hybrid DFT (HSE06) run on LaHTe (P-6m2) finished: calculated electronic band gap = 2.5 eV
vdW-DF3-opt2 run on SrCuScS3 (Cmcm) finished: calculated electronic band gap = 0.9 eV [lab value: band gap 2.24 eV (powder, diffuse reflectance)]
DFT (r2SCAN) run on Cs₂Zn₃N₂S (P1̄, triclinic) finished: calculated electronic band gap = 1.0 eV
r2SCAN+rVV10 run on SbO₂F (Pnma, orthorhombic) finished: calculated electronic band gap = 2.4 eV
hybrid DFT (HSE06) run on Ag₂SiTe₃ (Imm2, orthorhombic) finished: calculated electronic band gap = 0.0 eV
DD-r2SCANH with spin-orbit coupling run on Li₂CuN (Pbcm, orthorhombic) finished: calculated electronic band gap = 1.2 eV
hybrid DFT (HSE06) run on Se₂Br (Cm, monoclinic) finished: calculated electronic band gap = 1.8 eV
hybrid DFT (HSE06) run on CsSe (Immm, orthorhombic) finished: calculated electronic band gap = 2.3 eV
DFT (r2SCAN) run on La₂NiAu (Pmma, orthorhombic) finished: calculated electronic band gap = 0.0 eV
DD-r2SCANH with spin-orbit coupling run on bismuth orthoborate (BiBO₃) (Pna2₁, orthorhombic) finished: calculated electronic band gap = 5.2 eV
hybrid DFT (HSE06) run on Ca₂SiSe₄ (Fd3̄m, cubic) finished: calculated electronic band gap = 0.9 eV
hybrid DFT (HSE06) run on SmOBr (P4/nmm) (remark: 4f levels left out) finished: calculated electronic band gap = 5.5 eV
r2SCAN+rVV10 run on CNBr (Pmmn, orthorhombic) finished: calculated electronic band gap = 5.3 eV
hybrid DFT (HSE06) run on Na₃Mg₂PBr₄ (R3̄m, rhombohedral) finished: calculated electronic band gap = 3.4 eV
r2SCANh run on KYS₂ (R3̄m, rhombohedral) finished: calculated electronic band gap = 3.4 eV [lab value: KYS2 (R-3m): band gap 4.01 eV (doped, band edge in photoluminescence excitation)]
DD-r2SCANH with spin-orbit coupling run on lead scandium antimonate (Pb₂ScSbO₆) (R3, rhombohedral) finished: calculated electronic band gap = 4.3 eV